SnCoMn2 [F-43m], (111) plane strained biaxially by -1% by r2SCAN => mean atomic volume 14.7 Å^3/atom
PbBrI [R-3m], (0001) plane strained biaxially by +1% by LDA (remark: without LO-TO splitting) => ω_max(Γ) 138 cm^-1
lithium hexafluoroplumbate [P-31m] by LDA => lowest zone-centre optic mode frequency (negative when imaginary) 125.0 cm^-1
boron trichloride [P6_3/m] by r²SCAN+D3(BJ)-ATM => calculated energy gap 5.04 eV
MgZn7O8 [P3m1], -3% biaxial strain in the (0001) plane by r2SCAN => lowest zone-centre optic mode frequency (negative when imaginary) 85.59 cm^-1, average ε_∞ 4.067, direction-averaged n(0) 2.017
InV2 [I4/mmm], uniaxial ε_[001] = +3%, ε_⊥ = 0 by HISS => calculated energy gap 0.00 eV
GaInSc4N2 [P-6m2] by MS-PBEl => calculated energy gap 0.00 eV
GaIn2Ni3Co3Hf3 [Imm2] by r2SCAN => enthalpy of formation -0.42 eV atom⁻¹
beryllium silicon nitride [I-42d] by r2SCAN => mean atomic volume 8.6 Å^3/atom; vs experiment: BeSiN2 (Pna21): volume = 8.36 Å³/atom (diffraction)
AlHg2CuS4 [I-42m] by PBEsol => lowest zone-centre optic mode frequency (negative when imaginary) 42.59 cm^-1
CaSn2Se3 [Immm], +2.25% shear strain between [001] and [010] by SG4 => calculated energy gap 0.39 eV
ZrSc2N2 [R-3m] by r²SCAN+D3(BJ) => enthalpy of formation -1.75 eV atom⁻¹
Sn2AuNi [P-3m1] by PBEsol => DOS near E_F (about ±0.2 eV) 0.441 states/eV per atom, avg. Fermi velocity v_F 7.489 10⁵ m/s
ZnFe2NiN [P4/mmm] by MACE-MPA-0 (machine-learned potential) => enthalpy of formation -0.17 eV atom⁻¹
Sn2Se3Te [P3m1] by rev-vdW-DF2 => mean atomic volume 28.4 Å^3/atom
Co3Ag2Cu3 [P3m1] by HSE12s (remark: doubtful: the cell isn't fully relaxed) => DOS near E_F (about ±0.2 eV) 0.314 states/eV per atom, electron spin polarization in an energy window around E_F -25.76 %, maximum local spin moment 2.412 μB
ZrSc4 [I4/m] by HISS => DOS near E_F (about ±0.2 eV) 0.841 states/eV per atom
PbHf3 [Cmcm] by r2SCAN => DOS near E_F (about ±0.2 eV) 0.737 states/eV per atom
MgBa2Se2Cl2 [I4/mmm] by PBEsol => bulk modulus B_0 37 GPa
Al3Zn [P-6m2] by HSE06 (remark: without LO-TO splitting) => ω_max(Γ) 280 cm^-1
PtCs2Cl2Br2 [Pmm2], (001) plane strained biaxially by -1% by r2SCAN (remark: without LO-TO splitting) => ω_max(Γ) 302 cm^-1
InCd2AgS4 [I-42m] by PBEsol => hole conductivity effective mass (directional harmonic mean) 0.249 m0, Hill shear modulus 16.89 GPa, VRH Young's modulus 46.45 GPa, elastic constant C11 74.80 GPa, elastic constant C12 56.23 GPa
Au2Pt3 [P-3m1], (11-20) biaxial strain, ε_∥ = +3%, ε_⊥ = 0 by EAM (force field) => lowest zone-centre optic mode frequency (negative when imaginary) 32.61 cm^-1
BaOBr [C2/m] by HSE06+D3 => lowest zone-centre optic mode frequency (negative when imaginary) 53.80 cm^-1